K2SrCr2O8 (R-3m): calculated and measured properties

### Lattice constant a
| source | value | notes |
|---|---|---|
| measured | 5.678 Å | 298 K, powder X-ray diffraction |
| HSE06 | 5.702 Å | calculated |
| r2SCAN | 5.641 Å | calculated |

### Lattice constant c
| source | value | notes |
|---|---|---|
| measured | 21.027 Å | 298 K, powder X-ray diffraction |
| r2SCAN | 21.05 Å | calculated |
| HSE06 | 21.11 Å | calculated |